Simulation summary

MACE-MPA-0 (machine-learned potential) gives Ba2ZrNbO6 (space group Pmma) (2/2 superlattice) a cell volume per atom of 15 Å^3/atom. PBEsol predicts that Nb2MoRu4Ag (space group P4/mmm) has a cell volume per atom of 15 Å^3/atom. PBEsol predicts that Ti2CrWMn2 (space group P4mm) (1/1 superlattice) has a cell volume per atom of 13 Å^3/atom. PET-OMat-S (machine-learned potential) gives ordered Ta0.5Nb0.5N (space group Pbcm) (2/2 superlattice) a cell volume per atom of 11 Å^3/atom. optPBE-vdW gives HgGeS (space group Pmmn) a cell volume per atom of 27 Å^3/atom. r2SCAN gives GeSiC (space group I-4m2) a cell volume per atom of 14 Å^3/atom. PBEsol predicts that TaMoC2 (space group P-6m2) (1 + 1 superlattice) has a cell volume per atom of 11 Å^3/atom. PBEsol gives NbPtSi (space group Pnma) a cell volume per atom of 15 Å^3/atom. In experiments on it, the volume is 15.00 Å³/atom (diffraction). PBEsol predicts that ordered TiMg0.5Zn0.5Ga (space group P-3m1) (2/2 superlattice) has a cell volume per atom of 16 Å^3/atom. PBEsol predicts that ordered CaGe0.5Si0.5N2 (space group I-4) has a cell volume per atom of 12 Å^3/atom. SCAN+rVV10 predicts that fluorite-type PtAl2 (space group Fm-3m) has a cell volume per atom of 17 Å^3/atom. In experiments on it, the volume is 17.20 Å³/atom (diffraction). r2SCAN gives CaPdAlSi (space group R3m) a cell volume per atom of 21 Å^3/atom.